Calculated properties

FeRh4Ir (P4/mmm) was studied in r²SCAN, from the Fermi surface, where its mean plasma frequency equals 5.35 eV.

TaPdTe₅ (Cmcm) was studied in r²SCAN+rVV10, from the Fermi surface, where its mean plasma frequency equals 3.40 eV.

Within r²SCAN+rVV10, from the Fermi surface, RbZr₄S₈ (I4/m) is found to have a mean plasma frequency of 1.78 eV.

Within r²SCAN, from the Fermi surface, La₂CI (P6₃/mmc) is found to have a mean plasma frequency of 2.80 eV.

CoBe₁₂ (I4/mmm) was studied in PBE, from the Fermi surface, where its mean plasma frequency equals 3.70 eV.

Within r²SCAN, from the Fermi surface, HfB12 (Fm-3m) is found to have a mean plasma frequency of 6.79 eV.

Within r²SCAN+rVV10, from the Fermi surface, B19 AuCd (Pmma) is found to have a mean plasma frequency of 8.93 eV.

Within r²SCAN, from the Fermi surface, Pa₁₄Ni₈Cu₄₂Al (P6̄) is found to have a mean plasma frequency of 0.99 eV.

AcBiI (Cmcm) was studied in r²SCAN+rVV10, from the Fermi surface, where its mean plasma frequency equals 3.36 eV.

Within r²SCAN, from the Fermi surface, LiRhSn₄ (I4/mcm) is found to have a mean plasma frequency of 3.21 eV.

RbPd₄S₂ (Cmmm) was studied in r²SCAN+rVV10, from the Fermi surface, where its mean plasma frequency equals 2.53 eV.

Within r²SCAN, from the Fermi surface, Li₅Pd₄ (P3̄m1) is found to have a mean plasma frequency of 5.15 eV.

ZrNiIn (P6̄2m) was studied in r²SCAN+rVV10, from the Fermi surface, where its mean plasma frequency equals 2.58 eV.

Within r²SCAN+rVV10, from the Fermi surface, Pt6HgIn5 (P-62m) is found to have a mean plasma frequency of 6.27 eV.

BaW₃P₃ (P6₃/m) was studied in r²SCAN, from the Fermi surface, where its mean plasma frequency equals 1.88 eV.

K₃Cd₄As₄ (I4/mmm) was studied in r²SCAN, from the Fermi surface, where its mean plasma frequency equals 1.60 eV.

Y₇Mg₃Ru₄Cl₂ (P4mm) was studied in r²SCAN+rVV10, from the Fermi surface, where its mean plasma frequency equals 2.67 eV.

Within r²SCAN, from the Fermi surface, UReB2 (Pnma) is found to have a mean plasma frequency of 1.47 eV.

ScHfI₆ (R3̄) was studied in r²SCAN+rVV10, from the Fermi surface, where its mean plasma frequency equals 1.71 eV.

Pd₂Be₁₁ (R3m) was studied in r²SCAN, from the Fermi surface, where its mean plasma frequency equals 3.20 eV.

Within r²SCAN, from the Fermi surface, La₃Y₂Si₃ (P6₃/mcm) is found to have a mean plasma frequency of 1.98 eV.

Within r²SCAN, from the Fermi surface, L12 Fe₃Ge is found to have a mean plasma frequency of 5.43 eV.

Within r²SCAN, from the Fermi surface, ThMn2Ge2 (I4/mmm) is found to have a mean plasma frequency of 2.30 eV.

NiNbTe₅ (Cmcm) was studied in r²SCAN+rVV10, from the Fermi surface, where its mean plasma frequency equals 2.95 eV.

Within r²SCAN+rVV10, from the Fermi surface, Th2AlH4 (I4/mcm) is found to have a mean plasma frequency of 3.39 eV.

Within r²SCAN+rVV10, from the Fermi surface, fluorite-type LaH₂ (Fm3̄m) is found to have a mean plasma frequency of 4.01 eV. Experiment gives LaH2 (Fm-3m) a plasma energy of 3.88 eV (film, ellipsometry).

Within r²SCAN, from the Fermi surface, CsCdIn6 (R-3m) is found to have a mean plasma frequency of 2.38 eV.

TiNb2O3 (P4/mmm) was studied in r²SCAN, from the Fermi surface, where its mean plasma frequency equals 3.48 eV.

Within r²SCAN+rVV10, from the Fermi surface, Pt₃Pb₂Se₂ (Cmcm) is found to have a mean plasma frequency of 2.36 eV.

PaAs (Fm3̄m) was studied in r²SCAN, from the Fermi surface, where its mean plasma frequency equals 2.44 eV.

WGa₂Ge (P4₂/mnm) was studied in PBE, from the Fermi surface, where its mean plasma frequency equals 2.58 eV.

Within r²SCAN, from the Fermi surface, Zr₅CuSb₃ (P6₃/mcm) is found to have a mean plasma frequency of 2.86 eV.